Simulation summary

NiRh3 (P63/mmc) by OFR2 -> cell volume per atom 13 Å3/atom
LiCu₇In₈Te₁₆ (#82) by HSEsol -> cell volume per atom 30 Å3/atom
Ba₇Bi₃O₂ (#139), (001) slab by r²SCAN -> adsorption energy E_ads of H at the r2SCAN level -1.13 eV
spinel cadmium indium oxide by HSE -> calculated smallest direct gap 2.62 eV, calculated band gap including spin-orbit coupling 2.54 eV, D_calc 6.95 g/cm³, decomposition energy (negative if stable) -37 meV atom⁻¹ [expt.: density 6.92 g/cm³ (spinel, powder)]
Li24CoNb7O32 (Cm) by r²SCAN -> incompressibility 101 GPa
Sr2AlO3Br (P21/c) by r2SCAN+U, at the ground state's structure -> predicted Ce³⁺ 5d level position below the host CBM 0.86 eV
MnPd₂ (#65), (100) slab by r²SCAN -> specific surface energy 1.7 J m-2
BeSnP2 (I-42d), (110) surface by the study of adsorption in HSE06+D4 (starting from r2SCAN's structures) -> ΔE_O* (HSE06+D4) 0.00 eV, ΔE_S* (HSE06+D4) -0.52 eV, HSE06+D4 adsorption energy difference (O minus S) 0.518 eV
delafossite CuRhO₂ (#166) by HSE -> calculated smallest direct gap 3.01 eV, calculated band gap including spin-orbit coupling 2.27 eV [expt.: optical gap 1.9 eV (roughly, at an unstated temperature, by diffuse reflectance, on a powder)]
CaPtZn (#62) by r²SCAN -> formation enthalpy -0.9 eV atom⁻¹
MoSeS (molybdenum sulfoselenide) (#164) by G0W0@r2SCAN -> calculated G₀W₀ quasiparticle band gap 1.24 eV [expt.: MoSeS (P3m1): band gap 1.96 eV (film, 1 layer, 13 K, scanning tunnelling spectroscopy)]
Sr₂FeAlO₆ (#123), neutral Al vacancy by r²SCAN -> ΔM_tot per vacancy 1.95 μB